HfZrS4 (P2/m), sheet, 2 layers by LDA => theoretical lowest direct band-gap energy E_dir 0.897 eV
NaTl-type CdLi (111) surface, 11.6 Å thick film by WC => average DOS within approximately ±0.2 eV of the Fermi level 0.405 states/eV per atom
cubic In (001) surface (Im-3m), 9.5 Å thick film by PBEsol (remark: doubtful: it includes the strain energy of another functional's geometry) => surface energy per unit area 0.5 J/m^2; vs experiment: In (I4/mmm): mean surface energy 0.6 J/m²
PtCoO2 (R-3m), (11-20) surface, 5.6 Å film by PBEsol => average DOS within approximately ±0.2 eV of the Fermi level 0.637 states/eV per atom
hexagonal CrPTi (10-10) surface (P-62m), 22.2 Å thick film by PBE (remark: doubtful) => average DOS within approximately ±0.2 eV of the Fermi level 0.669 states/eV per atom
H-phase AlCTi2 (11-20) surface, 6.1 Å thick film by optB88-vdW => average DOS within approximately ±0.2 eV of the Fermi level 0.716 states/eV per atom
WMoSi4 (P21/m), neutral Si vacancy (next to 3 Mo, 5 Si and 2 W), 24-atom cell, from the pure elements by r2SCAN => defect formation enthalpy ΔH_f 3.0 eV
tetragonal As2In3P (I-4m2), point defect In_P (q = 0), referenced to the elemental phases, 30 atoms per supercell, biaxial ε_∥ = -1.5% in (001) by revPBE (remark: doubtful: it includes the strain energy of another functional's geometry) => defect formation enthalpy ΔH_f 2.7 eV
rhombohedral Cd6Se5Te (R3), point defect V_Se (q = 0) (site 3 of 3), supercell size: 24 atoms by HSE06@PBE => theoretical largest energy gap near the Fermi level 1.716 eV, theoretical electronic gap between occupied and empty levels 1.716 eV
2H-GaP (11-20) surface, 11.5 Å thick film by HSE06@PBE => theoretical energy band gap 2.2 eV; vs experiment: GaP (P63mc): band gap 2.19 eV (nanostructure, film, 10 K, photoluminescence excitation)
tetragonal FeMn (110) surface (P4/mmm), 5.1 Å thick film by PBE (remark: doubtful) => average DOS within approximately ±0.2 eV of the Fermi level 2.442 states/eV per atom
TaNbAl6 (C2/m), (010) surface, 7.7 Å film by PBE => average DOS within approximately ±0.2 eV of the Fermi level 0.579 states/eV per atom
rock salt PSc by PET-OMat-S (machine-learned potential) => volume 19 Å³/atom; vs experiment: volume 18.74 Å³/atom (diffraction)
tetragonal AgCu2Ni (100) surface (I-4m2), 7.4 Å thick film by PBEsol => average DOS within approximately ±0.2 eV of the Fermi level 0.639 states/eV per atom
Mg2ZnO3 (Immm), (001) surface, 9.0 Å film by PBEsol => theoretical energy band gap 1.3 eV
tetragonal ordered PtCd0.5Zn0.5 (P4/mmm) by r2SCAN => average DOS within approximately ±0.2 eV of the Fermi level 0.224 states/eV per atom, avg. Fermi velocity v_F 10.90 10⁵ m/s